Computed values

hexagonal Nb3TaC2N2 (11-20) (P-6m2), 6.0 Å film by optB88-vdW (remark: doubtful: it includes the strain energy of another functional's geometry) → surface energy 3.15 J/m²
tetragonal Ga2Zr2La (I4/mmm) by DFT-HSE06 (remark: doubtful: it includes the strain energy of another functional's geometry) → formation energy -0.47 eV per atom
cubic Ni4PtMo (F-43m), neutral V_Pt, 24-atom cell by MS0 → density of states within about 0.4 eV of the Fermi level 0.991 states/eV per atom
tetragonal Pt2PuSi2 (100) (P4/nmm), 4.2 Å film by MACE-MPA-0 (machine-learned potential) (remark: not the ground state) → surface energy 1.21 J/m²
Ga5Al3P8 (Cm), Ge substituting for P (site 4 of 8), 1 in 16 by DFT-PBEsol (remark: doubtful: the moment doesn't fit the electron count, so bands are partly filled on this k-mesh) → net spin moment of the cell 0.555 μB, largest spin moment on one atom 0.105 μB
monoclinic Al4Ni4CoTi (010) (Cm), 6.1 Å film by HISS → work function 4.83 eV
monoclinic lithium peroxide (LiO) (C2/m), Mg_Li, 1 in 24 by DFT-HSE06 → calculated widest gap near the Fermi level 3.182 eV, calculated gap between filled and empty levels 3.182 eV, net spin moment of the cell 1 μB, largest spin moment on one atom 0.496 μB; vs experimental value: undoped LiO (P63/mmc): optical gap 3.0 eV (powder, 295 K, UV/Vis diffuse reflectance)
rhombohedral Pd6La2P (0001) (R-3m), 11.3 Å film by r2SCAN+SOC → surface energy 1.03 J/m²
orthorhombic Ni5Ge (100) (Cmmm), 10.6 Å film by DFT-HSE06 → calculated band gap 0.00 eV
NiAu5In4 (C2/m) by DFT-HSE06 (remark: doubtful: it includes the strain energy of another functional's geometry) → formation energy -0.17 eV per atom
hexagonal lanthanum platinum bismuthide (LaPtBi) (P63mc), (11-20) surface plane, 9.4 Å film by DFT-PBEsol → calculated band gap 0.35 eV
In2GaAl2B3P8 (P222) by DFT-r2SCAN → volume 17.9 Å³ per atom
orthorhombic YBaNO (100) (Pca21), 7.1 Å film by DFT-r2SCAN → electron affinity 1.27 eV
Rh2Ni (Pmmn), (010) surface, 9.2 Å film by r2SCAN+rVV10 → density of states within about 0.2 eV of the Fermi level 1.439 states/eV per atom, spin polarisation near the Fermi level -14.33 %, largest spin moment on one atom 0.932 μB
trigonal CoAgK2H6 (11-20) (P-3m1), 8.4 Å film by BLYP → electron affinity 2.18 eV
hexagonal ZnCr4C2P (P-6m2), Al_Zn, 1 in 4 by DFT-HSE06 → density of states within about 0.4 eV of the Fermi level 0.318 states/eV per atom, spin polarisation near the Fermi level -9.04 %, net spin moment of the cell 38.96 μB, largest spin moment on one atom 2.671 μB